{"compound": "calcite-type aluminum orthoborate", "method": "HSE06", "calculated minimum direct energy gap [eV]": 8.05}
{"compound": "TaMgO2N", "space_group": "Cc, monoclinic", "method": "HSE06", "calculated minimum direct energy gap [eV]": 4.16, "D_calc [g cm⁻³]": 7.50, "decomposition energy ΔEd (compound minus competing phases) [meV per atom]": 92}
{"compound": "AlEuLiH6", "space_group": "F-43m, cubic", "method": "r2SCAN", "calculated minimum direct energy gap [eV]": 0.88}
{"compound": "TlKTe2", "space_group": "I-4, tetragonal", "method": "HSE06", "calculated minimum direct energy gap [eV]": 0.56}
{"compound": "BaCsF3", "space_group": "Pnma, orthorhombic", "method": "r2SCAN", "calculated minimum direct energy gap [eV]": 6.55}
{"compound": "yttrium oxide (Y2O3)", "space_group": "Pmma, orthorhombic", "expt.": "Y2O3 (Ia-3): band gap = 5.6 eV (approximate value)", "method": "r2SCAN", "calculated minimum direct energy gap [eV]": 3.27}
{"compound": "CuLi3SiSe4", "space_group": "P-43m, cubic", "method": "HSE06", "calculated minimum direct energy gap [eV]": 0.54, "D_calc [g cm⁻³]": 3.97, "decomposition energy ΔEd (compound minus competing phases) [meV per atom]": 223}
{"compound": "TaLi3S4", "space_group": "P-43m, cubic", "method": "PBE", "calculated minimum direct energy gap [eV]": 3.46}
{"compound": "niobium triiodide (NbI3)", "space_group": "C2/m, monoclinic", "method": "HSE06", "calculated minimum direct energy gap [eV]": 1.06}
{"compound": "LuK3Cl6", "space_group": "R3, rhombohedral", "method": "PBE", "calculated minimum direct energy gap [eV]": 5.35}
{"compound": "LiSbS2", "space_group": "Pna21", "method": "HSE06", "calculated minimum direct energy gap [eV]": 1.25}
{"compound": "AgKF2", "space_group": "P4/mmm, tetragonal", "method": "HSE06", "calculated minimum direct energy gap [eV]": 5.16}
{"compound": "scandium oxybromide (ScOBr)", "space_group": "Pmmn, orthorhombic", "method": "PBE", "calculated minimum direct energy gap [eV]": 3.35}
{"compound": "PtNaRbAs2", "space_group": "Pbcm, orthorhombic", "method": "HSE06", "calculated minimum direct energy gap [eV]": 1.80}
{"compound": "CsRbNa2H4", "space_group": "Cmc21", "method": "HSE06", "calculated minimum direct energy gap [eV]": 3.81}
{"compound": "ilmenite-type NaNbO3", "space_group": "R-3", "expt.": "NaNbO3 (Pbcm): smallest direct gap = 4.45 eV (295 K, spectroscopic ellipsometry)", "method": "r²SCAN+rVV10", "calculated minimum direct energy gap [eV]": 4.57}
{"compound": "kesterite ZnCu2SiTe4", "expt.": "ZnCu2SiTe4 (stannite, I-42m): band gap = 1.47 eV (300 K, direct), density = 5.77 g/cm³ (300 K, X-ray); ZnCu2SiTe4 (tetragonal, I-42m): band gap = 1.47 eV", "method": "HSEsol", "calculated minimum direct energy gap [eV]": 1.56, "calculated fundamental gap including spin–orbit effects [eV]": 1.14, "D_calc [g cm⁻³]": 5.84, "decomposition energy ΔEd (compound minus competing phases) [meV per atom]": -11}
{"compound": "CuBe2AlSe4", "space_group": "Cmc21", "method": "HSE06", "calculated minimum direct energy gap [eV]": 2.96, "D_calc [g cm⁻³]": 4.55}
{"compound": "HfLuSbO6", "space_group": "P2/c, monoclinic", "method": "r²SCANh", "calculated minimum direct energy gap [eV]": 4.88, "calculated fundamental gap including spin–orbit effects [eV]": 4.88, "D_calc [g cm⁻³]": 9.01, "decomposition energy ΔEd (compound minus competing phases) [meV per atom]": 5}
{"compound": "AuRbCl3", "space_group": "C2/m, monoclinic", "method": "HSE06", "calculated minimum direct energy gap [eV]": 2.04, "calculated fundamental gap including spin–orbit effects [eV]": 1.88}
{"compound": "Sc2BeCS2", "space_group": "R3m, rhombohedral", "method": "r²SCAN+rVV10", "calculated minimum direct energy gap [eV]": 1.30}
{"compound": "Ge3B2O9", "space_group": "C2, monoclinic", "method": "PBE", "calculated minimum direct energy gap [eV]": 4.11}
{"compound": "wurtz-kesterite copper zinc silicon sulfide", "system": "nonmagnetic calculation", "expt.": "Cu2ZnSiS4 (orthorhombic wurtz-stannite, Pmn21): density = 3.97 g/cm³ (calculated from X-ray cell); Cu2ZnSiS4 (wurtz-stannite, Pmn21): smallest direct gap = 3.48 eV (single crystal, E parallel to c, extrapolated to 0 K, piezoreflectance)", "method": "r²SCANh", "calculated minimum direct energy gap [eV]": 2.93, "D_calc [g cm⁻³]": 4.02}
{"compound": "Co2Cs5F12", "space_group": "Cmmm, orthorhombic", "method": "r²SCAN+U", "calculated minimum direct energy gap [eV]": 1.00}